Calculated properties

[r²SCAN] orthorhombic Cs₂KNbSn₅ [Cmcm]: V/N = 40.2 Å³ per atom
[r²SCAN+rVV10] trigonal Cs₂Mg(TeO₃)₂ [P-3m1]: V/N = 19.4 Å³ per atom
[r²SCAN+rVV10] rhombohedral BAsTe₃ [R3c]: heat of formation = 0.26 eV per atom
[PBEsol+DMFT at 600 K, paramagnetic] 2H-BaMnO3 [P63/mmc], double counting: following, kelvin: 600: charge gap of the paramagnetic DMFT solution = 1.4 eV, maximum persistent local magnetic moment along one axis in the paramagnetic state (DMFT) = 2.9 μB, largest DMFT instantaneous on-site magnetic moment (z component) = 3.10 μB
[PBEsol+DMFT at 600 K with a fixed double counting, paramagnetic] tetragonal Mn₃Os [I4/mmm], double counting: fixed, kelvin: 600: charge gap of the paramagnetic DMFT solution = 0.0 eV, effective mass enhancement from dynamical mean-field theory = 2.6, electronic specific heat coefficient γ per formula unit from dynamical mean-field theory = 44.3 mJ/(mol K²), maximum persistent local magnetic moment along one axis in the paramagnetic state (DMFT) = 1.3 μB, largest DMFT instantaneous on-site magnetic moment (z component) = 2.44 μB
[GGA-PBE] PaHf2O6 [P42/mnm]: V/N = 14.0 Å³ per atom
[r²SCAN+rVV10] MgMnGe [P4/nmm]: V/N = 17.3 Å³ per atom; vs expt.: volume = 17.14 Å³/atom (diffraction)
[HSE] rhombohedral Ba₂IrTaSe₆ [R-3]: theoretical minimum vertical gap between the valence and conduction bands = 0.55 eV
[r²SCAN+rVV10] hexagonal CsRaI₃ [P6₃/mmc]: theoretical minimum vertical gap between the valence and conduction bands = 4.26 eV
[r²SCAN+U] orthorhombic NaCrO₃ [Pnma]: heat of formation = -1.76 eV per atom
[r²SCAN+U] K2AuCrF6 [I4/mmm]: magnetic moment = 0.00 μB per atom
[r²SCAN] hexagonal Zr₂BeB₃ [P6/mmm]: mass per unit volume = 5.65 g/cm³, cohesive energy = 6.49 eV per atom, electronic DOS g(E_F) = 0.22 per eV per atom